[DFT (LDA)] Li2AgGe in F-43m (remark: without LO-TO splitting): top zone-centre optical mode = 386 cm^-1
[DFT-PBEsol] Pt2CuAg in P4/mmm (remark: without LO-TO splitting): top zone-centre optical mode = 215 cm^-1
[DFT-PBEsol] KSnP in P63mc (remark: without LO-TO splitting): top zone-centre optical mode = 311 cm^-1
[PET-MAD-S 1.6 (machine-learned potential)] rock-salt HfC in Fm-3m, at 4 GPa (remark: without LO-TO splitting): top zone-centre optical mode = 427 cm^-1
[DFT-PBEsol] WC-type MoP, biaxially strained by +3% in the (10-10) plane (remark: without LO-TO splitting): top zone-centre optical mode = 385 cm^-1; vs experimental value: unstrained MoP (P-6m2): highest zone-centre phonon 409 cm⁻¹ (single crystal, Raman at room temperature)
[DFT-PBEsol] Ti2AlCu in P4mm (remark: without LO-TO splitting): top zone-centre optical mode = 296 cm^-1
[DFT-PBEsol] vacancy-ordered double perovskite Cs2SnCl6, biaxially strained by +1% in the (001) plane (remark: without LO-TO splitting): top zone-centre optical mode = 295 cm^-1; vs experimental value: unstrained Cs2SnCl6 (vacancy-ordered double perovskite, Fm-3m): highest zone-centre phonon 308 cm⁻¹ (powder, Raman spectroscopy)
[PET-OMat-S+D3(BJ) (machine-learned potential)] YPS4 in I-4 (remark: without LO-TO splitting): top zone-centre optical mode = 537 cm^-1
[DFT-PBEsol] ZrTaCu2 in P-6m2 (remark: without LO-TO splitting): top zone-centre optical mode = 211 cm^-1
[DFT-PBEsol] LiNO3 in R-3c (remark: without LO-TO splitting): top zone-centre optical mode = 1409 cm^-1; vs experimental value: highest zone-centre phonon 1385 cm⁻¹ (single crystal, polarized Raman spectroscopy)
[DFT-PBEsol] TaRuAl2 in I-4m2 (remark: without LO-TO splitting): top zone-centre optical mode = 360 cm^-1
[DFT-r2SCAN] Cu3Au-type ScPt3 (remark: without LO-TO splitting): top zone-centre optical mode = 227 cm^-1
[PET-MAD-S 1.6 (machine-learned potential)] TaWMoC2 in R3m (remark: without LO-TO splitting): top zone-centre optical mode = 599 cm^-1
[DFT-PBEsol] Heusler ScCu2In in Fm-3m (remark: without LO-TO splitting): top zone-centre optical mode = 239 cm^-1
[PET-OMAD-S (machine-learned potential)] WSiC2 in P-4m2 (remark: without LO-TO splitting): top zone-centre optical mode = 797 cm^-1
[PET-OMAD-S (machine-learned potential)] antifluorite Na2Se in Fm-3m (remark: without LO-TO splitting): top zone-centre optical mode = 173 cm^-1
[DFT-PBEsol] NiAsSe in P2_13 (remark: without LO-TO splitting): top zone-centre optical mode = 253 cm^-1
[DFT-PBEsol] NbVC in P3m1 (remark: without LO-TO splitting): top zone-centre optical mode = 654 cm^-1
[PET-OMAD-S (machine-learned potential)] B2NP in P3m1 (remark: without LO-TO splitting): top zone-centre optical mode = 971 cm^-1
[GFN1-xTB (tight binding)] fluorite-type CoSi2, -1% uniaxial strain parallel to [110] (remark: without LO-TO splitting): top zone-centre optical mode = 340 cm^-1
[DFT-PBEsol] C in Fd-3m, -0.8% uniaxial strain parallel to [001] (remark: without LO-TO splitting): top zone-centre optical mode = 1318 cm^-1; vs experimental value: unstrained C (diamond, Fd-3m): highest zone-centre phonon 1332 cm⁻¹ (single crystal, T2g, Raman)
[SevenNet-l3i5 (machine-learned potential)] NiAl5 in P4/mmm (remark: without LO-TO splitting): top zone-centre optical mode = 328 cm^-1
[DFT-PBEsol] cubic BN, biaxially strained by -3% in the (110) plane (remark: without LO-TO splitting): top zone-centre optical mode = 1159 cm^-1; vs experimental value: unstrained BN (zinc blende (cubic), F-43m): highest zone-centre phonon 1056 cm⁻¹ (Raman scattering)
[MS2] MgZnSe2 in P3m1 (remark: without LO-TO splitting): top zone-centre optical mode = 300 cm^-1
[DFT-PBEsol] TiMoN in I-4m2 (remark: without LO-TO splitting): top zone-centre optical mode = 670 cm^-1
[DFT-PBEsol] TiNbRu2 in P4/mmm (remark: without LO-TO splitting): top zone-centre optical mode = 297 cm^-1
[DFT-PBEsol] MoRu2Al in Fm-3m (remark: without LO-TO splitting): top zone-centre optical mode = 319 cm^-1
[DFT-r2SCAN] Ni3Cu3Sn2 in P-6m2 (remark: without LO-TO splitting): top zone-centre optical mode = 246 cm^-1
[GFN1-xTB (tight binding)] In3P2As in I-4m2 (remark: without LO-TO splitting): top zone-centre optical mode = 339 cm^-1
[PET-OMAD-S (machine-learned potential)] AlB2-type YB2 in P6/mmm (remark: without LO-TO splitting): top zone-centre optical mode = 619 cm^-1
[PET-OMAD-S (machine-learned potential)] rocksalt MgS in Fm-3m, pressure: 10 GPa (remark: without LO-TO splitting): top zone-centre optical mode = 329 cm^-1; vs experimental value: MgS (Fm-3m) at ambient pressure: highest zone-centre phonon 240 cm⁻¹ (infrared spectroscopy)
[DFT-PBEsol] NaScSe2 in R-3m (remark: without LO-TO splitting): top zone-centre optical mode = 283 cm^-1